{"compound": "Au2BaIn5", "space_group": "C2/m", "method": "r²SCAN", "bulk modulus [GPa]": 55}
{"compound": "InRu4Zr3", "space_group": "R-3m", "method": "r²SCAN", "bulk modulus [GPa]": 193}
{"compound": "Sn2ZnZr6", "space_group": "P-62m", "method": "r²SCAN", "bulk modulus [GPa]": 111}
{"compound": "As2AuSn4", "space_group": "P-1", "method": "r2SCAN+rVV10", "bulk modulus [GPa]": 58}
{"compound": "CaY4S6", "space_group": "Cmcm", "method": "r²SCAN", "bulk modulus [GPa]": 74}
{"compound": "NiTe2Ti6", "space_group": "P-62m", "method": "r²SCAN", "bulk modulus [GPa]": 129}
{"compound": "As4Ni3PdTiZr2", "space_group": "Pm", "method": "r²SCAN", "bulk modulus [GPa]": 142}
{"compound": "Ba4MnO8Ru", "space_group": "Cmmm", "method": "r2SCAN+U", "bulk modulus [GPa]": 106}
{"compound": "Mo2Nb3W2", "space_group": "R-3m", "method": "r²SCAN", "bulk modulus [GPa]": 244}
{"compound": "As2PtSc6Se3", "space_group": "C2/m", "method": "r²SCAN", "bulk modulus [GPa]": 87}
{"compound": "Mg2Rh3Sn", "space_group": "P-3m1", "method": "r²SCAN", "bulk modulus [GPa]": 154}
{"compound": "VOF2", "space_group": "P1", "method": "r2SCAN+U", "bulk modulus [GPa]": 30}
{"compound": "RhS12Ti6", "space_group": "C2/m", "method": "r²SCAN", "bulk modulus [GPa]": 65}
{"compound": "tetragonal samarium orthovanadate", "space_group": "I41/amd", "method": "r²SCAN", "bulk modulus [GPa]": 134, "measured": "bulk modulus = 129 GPa (powder, high-pressure X-ray diffraction in methanol-ethanol-water)"}
{"compound": "BiMg2Pd", "space_group": "P4/mmm", "method": "r²SCAN", "bulk modulus [GPa]": 61}
{"compound": "Ca7Mg3", "space_group": "C2/m", "method": "r²SCAN", "bulk modulus [GPa]": 21}
{"compound": "Mg4Pd15V", "space_group": "P4/mmm", "method": "r²SCAN", "bulk modulus [GPa]": 150}
{"compound": "InLaZn", "space_group": "P63/mmc", "method": "r²SCAN", "bulk modulus [GPa]": 58}
{"compound": "Sr2Zn7In", "space_group": "P-4m2", "method": "r²SCAN", "bulk modulus [GPa]": 55}
{"compound": "AsNaS2", "space_group": "P21/c", "method": "r²SCAN", "bulk modulus [GPa]": 19}
{"compound": "TiFeCoSi", "space_group": "F-43m", "method": "r²SCAN", "bulk modulus [GPa]": 210}
{"compound": "GeOSe", "space_group": "P21/c", "method": "r2SCAN+rVV10", "bulk modulus [GPa]": 20}
{"compound": "Pr4Mg5Ge6", "space_group": "Cmc21", "method": "r²SCAN", "bulk modulus [GPa]": 63}
{"compound": "CuPd6Zn2", "space_group": "Fmmm", "method": "r²SCAN", "bulk modulus [GPa]": 170}
{"compound": "Au2Pd2Ta", "space_group": "C2/m", "method": "r²SCAN", "bulk modulus [GPa]": 206}
{"compound": "Ga6Mg4Pt7", "space_group": "Im-3m", "method": "r²SCAN", "bulk modulus [GPa]": 143}
{"compound": "La5OP4", "space_group": "I4", "method": "r2SCAN+rVV10", "bulk modulus [GPa]": 69}
{"compound": "S4Sc3Y2", "space_group": "P-3m1", "method": "r²SCAN", "bulk modulus [GPa]": 91}
{"compound": "Cd4TeSe2S", "space_group": "I-42m", "method": "r2SCAN+rVV10", "bulk modulus [GPa]": 53}
{"compound": "Au5MgSr", "space_group": "I-4m2", "method": "r²SCAN", "bulk modulus [GPa]": 94}
{"compound": "FeGa2Sc8", "space_group": "C2/m", "method": "r²SCAN", "bulk modulus [GPa]": 67}
{"compound": "LaRhIr2B", "space_group": "P4/mmm", "method": "r²SCAN", "bulk modulus [GPa]": 199}